When undoped AgGaS2 (I-42d) is measured, the band gap is 2.75 eV (298 K). We ran mBEEF on a vanadium-for-silver substitution in chalcopyrite AgGaS$_{2}$ (1 in 8) and found that its calculated maximum gap around the Fermi energy is 0.910 eV and its calculated gap between the highest occupied and lowest unoccupied levels is 0.000 eV. We ran PBEsol+D3 on a sheet of Bi2Sb2Se3Te3 and found that its calculated maximum gap around the Fermi energy is 0.433 eV and its calculated gap between the highest occupied and lowest unoccupied levels is 0.433 eV. We ran HISS on a nickel-for-aluminum substitution (site 2 of 2) in grossite (CaAl$_{4}$O$_{7}$) (1 in 16) and found that its calculated maximum gap around the Fermi energy is 4.191 eV, its calculated gap between the highest occupied and lowest unoccupied levels is 4.191 eV, its total spin magnetic moment of the cell is 3 μ_B and its maximum local spin moment is 2.136 μ_B. We ran TASK on Ga$_{2}$Al$_{5}$PAs$_{6}$ (#8) and found that its calculated maximum gap around the Fermi energy is 2.351 eV and its calculated gap between the highest occupied and lowest unoccupied levels is 2.351 eV. When a scandium-for-vanadium substitution in CrVO4-type InVO$_{4}$ (1 in 6) is calculated with DFT-PBEsol (remark: doubtful), the calculated maximum gap around the Fermi energy is 2.510 eV. We ran DSH on NaLa$_{2}$C$_{3}$O$_{9}$F (#187) and found that its calculated maximum gap around the Fermi energy is 8.590 eV and its calculated gap between the highest occupied and lowest unoccupied levels is 8.590 eV. When ordered CuGaS$_{1.5}$Te$_{0.5}$ (#5) is calculated with DFT-HSE06, the calculated maximum gap around the Fermi energy is 1.788 eV and the calculated gap between the highest occupied and lowest unoccupied levels is 1.788 eV. We ran DFT-r2SCAN on In2Ga3PAs4 (Cm) and found that its calculated maximum gap around the Fermi energy is 0.610 eV and its calculated gap between the highest occupied and lowest unoccupied levels is 0.610 eV. When neutral lithium in an interstitial position in PbRuTeO$_{6}$ (#149) (27-atom cell) is calculated with DFT-HSE06, the calculated maximum gap around the Fermi energy is 1.056 eV, the calculated gap between the highest occupied and lowest unoccupied levels is 0.000 eV, the total spin magnetic moment of the cell is 5 μ_B and the maximum local spin moment is 1.383 μ_B. When a selenium-for-tellurium substitution (next to 2 Cd, 1 Hg and 1 Zn) in ordered Cd$_{0.5}$Hg$_{0.25}$Zn$_{0.25}$Te (#25) (1 in 16) is calculated with BEEF-vdW, the calculated maximum gap around the Fermi energy is 0.323 eV and the calculated gap between the highest occupied and lowest unoccupied levels is 0.323 eV. We ran HISS on a neutral Te vacancy (site 1 of 3) in MgHg3Te4 (Pmn21) (32-atom cell) and found that its calculated maximum gap around the Fermi energy is 1.533 eV and its calculated gap between the highest occupied and lowest unoccupied levels is 1.533 eV. When a neutral tellurium-on-lead antisite defect in dugganite-type Pb$_{3}$Mn$_{3}$P$_{2}$TeO$_{14}$ (46-atom cell) is calculated with M06-SX (remark: not the ground state), the calculated maximum gap around the Fermi energy is 3.300 eV, the calculated gap between the highest occupied and lowest unoccupied levels is 3.300 eV, the total spin magnetic moment of the cell is 30 μ_B and the maximum local spin moment is 4.602 μ_B. As measured, MgSe (zinc blende, F-43m) has a band gap of 4.05 eV (300 K). We ran DD-RSH-CAM on NiAs-type MgSe and found that its calculated maximum gap around the Fermi energy is 3.696 eV and its calculated gap between the highest occupied and lowest unoccupied levels is 3.696 eV. We ran DD-r2SCANH on a lead-for-silicon substitution in thortveitite (Sc$_{2}$Si$_{2}$O$_{7}$) (1 in 6) and found that its calculated maximum gap around the Fermi energy is 6.145 eV and its calculated gap between the highest occupied and lowest unoccupied levels is 6.145 eV. We ran DFT-HSE06 on a neutral Sr-on-K antisite in K2SrZn2S4 (C2/m) (27-atom cell) and found that its calculated maximum gap around the Fermi energy is 3.052 eV and its calculated gap between the highest occupied and lowest unoccupied levels is 0.000 eV. When a neutral chromium-site vacancy in Na$_{2}$CrO$_{4}$ (#121) (28-atom cell) is calculated with evGW0@r2SCAN, the calculated maximum gap around the Fermi energy is 5.994 eV and the calculated gap between the highest occupied and lowest unoccupied levels is 5.994 eV. Experimentally, InN (P63mc) has a band gap of 0.7 eV (wurtzite, 298 K, approximate). When wurtzite InN is calculated with DFT-HSE06, the calculated maximum gap around the Fermi energy is 0.701 eV and the calculated gap between the highest occupied and lowest unoccupied levels is 0.701 eV. We ran DFT-HSE06 on BaOsCoO6 (P312) and found that its calculated maximum gap around the Fermi energy is 1.644 eV, its calculated gap between the highest occupied and lowest unoccupied levels is 1.644 eV and its maximum local spin moment is 0.538 μ_B. When Li2ZnGeS4 (Pc) is measured, the band gap is 3.49 eV (β, monoclinic). When Li2ZnGeS4 (Pc) is calculated with DFT-r2SCAN, the calculated maximum gap around the Fermi energy is 3.175 eV and the calculated gap between the highest occupied and lowest unoccupied levels is 3.175 eV. In the lab, undoped Mg2PN3 (Cmc21) shows an optical gap of 5.0 eV (at an unstated temperature, by diffuse reflectance spectroscopy). When In substituting for Mg in Mg2PN3 (Cmc21) (1 in 16) is calculated with DFT-HSE06, the calculated maximum gap around the Fermi energy is 2.782 eV, the calculated gap between the highest occupied and lowest unoccupied levels is 0.896 eV, the total spin magnetic moment of the cell is 1 μ_B and the maximum local spin moment is 0.173 μ_B. Experiment gives undoped MgSiO3 (enstatite, Pbca) a band gap of 8.8 eV (300 K, normal-incidence specular reflectance). We ran DFT-r2SCAN on a selenium-for-oxygen substitution (4-fold site) in bridgmanite (MgSiO$_{3}$) (#62) (1 in 24) and found that its calculated maximum gap around the Fermi energy is 4.603 eV and its calculated gap between the highest occupied and lowest unoccupied levels is 4.603 eV. When a neutral cadmium-on-mercury antisite defect in Mg$_{3}$Cd$_{2}$HgTe$_{6}$ (#156) (48-atom cell) is calculated with RS-DDH, the calculated maximum gap around the Fermi energy is 1.620 eV and the calculated gap between the highest occupied and lowest unoccupied levels is 1.620 eV. Experimentally, undoped YTaO4 (C2/c) has a band gap of 5.0 eV (transmittance). When a barium-for-tantalum substitution in M-YTaO$_{4}$ (1 in 4) is calculated with DFT-HSE06, the calculated maximum gap around the Fermi energy is 2.662 eV, the calculated gap between the highest occupied and lowest unoccupied levels is 0.192 eV, the total spin magnetic moment of the cell is 3 μ_B and the maximum local spin moment is 0.583 μ_B. We ran evGW0@r2SCAN on MgC$_{2}$ (#136) and found that its calculated maximum gap around the Fermi energy is 4.728 eV and its calculated gap between the highest occupied and lowest unoccupied levels is 4.728 eV. Experimentally, AgCNS (C2/c) has a band gap of 3.4 eV (powder, nanostructure, diffuse reflectance). When AgCNS (#15) is calculated with DFT-HSE06, the calculated maximum gap around the Fermi energy is 3.529 eV and the calculated gap between the highest occupied and lowest unoccupied levels is 3.529 eV. We ran DFT-PBEsol on a sodium-for-lithium substitution in LiBaSb (#194) (1 in 8) and found that its calculated maximum gap around the Fermi energy is 0.484 eV and its calculated gap between the highest occupied and lowest unoccupied levels is 0.484 eV. In the lab, undoped CdI2 (hexagonal) shows a band gap of 3.47 eV. When a selenium-for-iodine substitution (site 2 of 8) in 8H-CdI$_{2}$ (#156) (1 in 24) is calculated with rVV10, the calculated maximum gap around the Fermi energy is 1.601 eV and the calculated gap between the highest occupied and lowest unoccupied levels is 0.088 eV. In the lab, WO3 (P21/c) shows a band gap of 2.6 eV (n-type). We ran r2SCAN+rVV10 on a magnesium-for-tungsten substitution in α-WO$_{3}$ (#130) (1 in 8) (remark: doubtful: the moment doesn't fit the electron count, so bands are partly filled on this k-mesh) and found that its calculated maximum gap around the Fermi energy is 1.243 eV and its calculated gap between the highest occupied and lowest unoccupied levels is 0.000 eV. We ran r2SCAN0 on a sulfur-for-chlorine substitution (site 2 of 2) in Rb$_{2}$NiCl$_{5}$ (#107) (1 in 20) and found that its calculated maximum gap around the Fermi energy is 1.993 eV, its calculated gap between the highest occupied and lowest unoccupied levels is 1.993 eV, its total spin magnetic moment of the cell is 5 μ_B and its maximum local spin moment is 1.317 μ_B. When Ga$_{3}$Al$_{3}$P$_{4}$Sb$_{2}$ (#8) is calculated with r2SCAN+rVV10, the calculated maximum gap around the Fermi energy is 1.084 eV and the calculated gap between the highest occupied and lowest unoccupied levels is 1.084 eV. When AgGa$_{2}$S$_{3}$I (#1) is calculated with DFT-PBEsol, the calculated maximum gap around the Fermi energy is 0.974 eV and the calculated gap between the highest occupied and lowest unoccupied levels is 0.974 eV. We ran DFT-HSE06 on In substituting for Sn in AgCuHgSnS4 (I-4) (1 in 4) and found that its calculated maximum gap around the Fermi energy is 0.784 eV and its calculated gap between the highest occupied and lowest unoccupied levels is 0.000 eV.